At the DFT-PBEsol level, K2NiF4-type dicalcium silicate (space group I4/mmm) (biaxially strained by -1% in the (100) plane) shows a V/N of 10 Å³/atom. When unstrained Ca2SiO4 (P21/c) is measured, the volume is 12.32 Å³/atom (diffraction).
At the DFT-HSE06 level, ZrTaGa₄Al₆ (space group I4̄2m) shows a calculated VBM–CBM gap of 0.0 eV.
According to r²SCAN+D3(BJ), NbReS₃Se (space group P3m1) (remark: without LO-TO splitting) has a highest optical phonon frequency at Γ of 408 1/cm.
At the DFT (LDA) level, MoRhP (space group P6̄2m) (remark: doubtful: it includes the strain energy of another functional's geometry) shows a formation energy per atom of -0.7 eV per atom.
At the DFT-PBEsol level, ordered Mg₀.₇₅Zn₀.₂₅Se (space group Cm) shows a formation energy per atom of -1.1 eV per atom.
According to HSEsol, W₄NbC₅ (space group Amm2) has a calculated VBM–CBM gap of 0.0 eV.
At the PET-MAD-S 1.6 (machine-learned potential) level, GeSi6C (space group P3m1) (+1.5% biaxial strain in the (0001) plane) shows a total energy per atom referenced to zero strain of 5.219 meV atom⁻¹ and an avg. in-plane stress (+ = tension) of 3.049 GPa.
According to DFT-PBEsol, LiLuZn (space group P-62m) (remark: without LO-TO splitting) has a highest optical phonon frequency at Γ of 420 1/cm.
According to SCAN, NiSiO3 (space group R-3) has a largest local spin magnetic moment μ_spin of 1.686 μ_B.
According to DFT-PBEsol, Cs2RbWCl6 (space group Fm-3m) has a V/N of 32 Å³/atom.
At the DFT-r2SCAN level, ordered Zr₀.₅Ti₀.₅GeO₄ (space group Immm) (pressure: 5 GPa) shows a lattice parameter a of 5.928 Å, a b-axis length of 6.393 Å, a unit cell dimension c of 6.518 Å, a volumetric mass density of 5.544 g/cm3 and a mean distance to the closest neighbouring atom of 1.909 Å.
At the Tersoff (force field) level, Si₅C₃ (space group I4̄2m) (under uniaxial strain of +3% in the [001] direction) shows a total energy per atom referenced to zero strain of 6.535 meV atom⁻¹ and a uniaxial stress (+ tensile, − compressive) of 5.645 GPa.